Crystal & Symmetry & Functional & Remark & Result & observed \\
\hline
6H-Ba3HoRu2O9 & - & DFT-r2SCAN & 4f levels left out & theoretical smallest direct gap 0.81 eV & - \\
Gd$_{2}$MgTiO$_{6}$ & P2$_{1}$/c & DFT-HSE06 & - & theoretical smallest direct gap 5.09 eV & - \\
La$_{2}$AuGaTe$_{5}$ & Cmc2$_{1}$ & DFT-HSE06 & - & theoretical smallest direct gap 0.47 eV; theoretical band-gap energy (incl. SOC) 0.26 eV; theoretical SOC-corrected minimum direct gap 0.26 eV & - \\
Ba$_{6}$Mg$_{7}$H$_{26}$ & Immm & DFT-HSE06 & - & theoretical smallest direct gap 4.32 eV; theoretical band-gap energy (incl. SOC) 3.99 eV & - \\
Sr$_{2}$Mn$_{3}$O$_{8}$ & C2/m & DFT-HSE06 & - & theoretical smallest direct gap 3.34 eV & - \\
NaTlCd$_{2}$Br$_{6}$ & C2/c & r²SCAN+rVV10 & - & theoretical smallest direct gap 3.15 eV; theoretical band-gap energy (incl. SOC) 2.98 eV & - \\
In$_{2}$TiF$_{6}$ & C2/m & DFT-HSE06 & - & theoretical smallest direct gap 2.31 eV; theoretical band-gap energy (incl. SOC) 2.10 eV & - \\
AgBi$_{2}$F$_{12}$ & P$\bar{1}$ & DFT-HSE06 & - & theoretical smallest direct gap 2.93 eV; theoretical band-gap energy (incl. SOC) 2.85 eV & - \\
K$_{3}$La$_{2}$NdTe$_{6}$ & C2/m & DFT-HSE06 & 4f levels left out & theoretical smallest direct gap 2.52 eV; theoretical band-gap energy (incl. SOC) 1.83 eV; theoretical SOC-corrected minimum direct gap 2.40 eV & - \\
YTiNbO$_{6}$ & P2$_{1}$/c & DFT-r2SCAN & - & theoretical smallest direct gap 3.77 eV & - \\
MnIn(BO3)2 & P-1 & GW (G0W0 from r²SCAN) & - & theoretical smallest direct gap 3.04 eV; theoretical band-gap energy (incl. SOC) 3.00 eV; quasiparticle renormalization factor Z at the VBM 0.72; spectral weight of the quasiparticle peak at the CBM 0.72 & - \\
Mg$_{2}$Ta$_{2}$O$_{7}$ & P$\bar{1}$ & GW (G0W0 from r²SCAN) & - & theoretical smallest direct gap 6.57 eV; quasiparticle renormalization factor Z at the VBM 0.77; spectral weight of the quasiparticle peak at the CBM 0.81; theoretical band-gap energy (incl. SOC) 6.39 eV; theoretical SOC-corrected minimum direct gap 6.55 eV & - \\
KCuAlF$_{6}$ & Pnma & DFT-HSE06 & - & theoretical smallest direct gap 4.75 eV & - \\
Gd$_{3}$OSF$_{5}$ & Pm & DFT-HSE06 & - & theoretical smallest direct gap 4.69 eV & - \\
BaCaCuF6 & Imma & DFT-HSE06 & - & theoretical smallest direct gap 4.78 eV & - \\
La$_{3}$CuO$_{6}$ & P2/m & GW (G0W0 from r²SCAN) & - & theoretical smallest direct gap 2.72 eV; quasiparticle renormalization factor Z at the VBM 0.72; spectral weight of the quasiparticle peak at the CBM 0.72; theoretical band-gap energy (incl. SOC) 2.50 eV; theoretical SOC-corrected minimum direct gap 2.71 eV & - \\
HgRuCl$_{6}$ & C2/m & r²SCAN+rVV10 & - & theoretical smallest direct gap 0.83 eV; theoretical band-gap energy (incl. SOC) 0.81 eV & - \\
CsSrAsCl$_{6}$ & P312 & r²SCAN+rVV10 & - & theoretical smallest direct gap 3.96 eV & - \\
Sr$_{2}$(AsO$_{4}$)Br & Pbcm & DFT-HSE06 & - & theoretical smallest direct gap 5.17 eV; theoretical band-gap energy (incl. SOC) 5.14 eV & - \\
Cs$_{3}$Ge$_{2}$BO$_{7}$ & C2/c & DFT-r2SCAN & - & theoretical smallest direct gap 4.56 eV & - \\
PuS$_{2}$Cl$_{2}$ & C2/m & r²SCAN+rVV10 & - & theoretical smallest direct gap 0.61 eV; theoretical band-gap energy (incl. SOC) 0.73 eV & - \\
TmWO$_{4}$Br & P$\bar{1}$ & DFT-HSE06 & 4f levels left out & theoretical smallest direct gap 3.93 eV; theoretical band-gap energy (incl. SOC) 3.60 eV; theoretical SOC-corrected minimum direct gap 3.85 eV & - \\
α-NaSbS$_{2}$ & - & DFT-HSE06 & - & theoretical smallest direct gap 1.59 eV; theoretical band-gap energy (incl. SOC) 1.51 eV; theoretical SOC-corrected minimum direct gap 1.51 eV & optical gap = 1.73 eV (at room temperature, by diffuse reflectance, on a powder); NaSbS2 (alloy, Fm-3m): smallest direct gap = 2.0 eV (film, optical absorption) \\
TlMnBrCl$_{2}$ & P4/mmm & DFT-HSE06 & - & theoretical smallest direct gap 4.67 eV; theoretical band-gap energy (incl. SOC) 4.24 eV & - \\
Zn4(P2S6)3 & C2/m & DFT-HSE06 & - & theoretical smallest direct gap 2.82 eV; theoretical band-gap energy (incl. SOC) 2.77 eV & - \\
CsRb$_{2}$InCl$_{6}$ & P2$_{1}$/c & r²SCAN+rVV10 & - & theoretical smallest direct gap 4.53 eV & - \\
CsRb$_{2}$AcF$_{6}$ & C2/m & DFT-HSE06 & - & theoretical smallest direct gap 7.17 eV; theoretical band-gap energy (incl. SOC) 6.92 eV; theoretical SOC-corrected minimum direct gap 6.92 eV & - \\
Au(AsF$_{6}$)F & Imma & DFT-HSE06 & - & theoretical smallest direct gap 2.73 eV; theoretical band-gap energy (incl. SOC) 2.38 eV & - \\
Bi2MnCrO6 & P1 & DFT-HSE06 & - & theoretical smallest direct gap 2.21 eV; theoretical band-gap energy (incl. SOC) 2.03 eV & - \\
SrLaAgTe2Se & Cmcm & r²SCAN+rVV10 & - & theoretical smallest direct gap 1.67 eV; theoretical band-gap energy (incl. SOC) 1.20 eV & - \\
C$_{16}$H$_{12}$O$_{2}$S$_{2}$ & P2$_{1}$/c & DFT-HSE06 & - & theoretical smallest direct gap 3.41 eV; theoretical band-gap energy (incl. SOC) 3.41 eV & - \\
ScNiIrSn & F$\bar{4}$3m & DFT-HSE06 & - & theoretical smallest direct gap 0.68 eV & - \\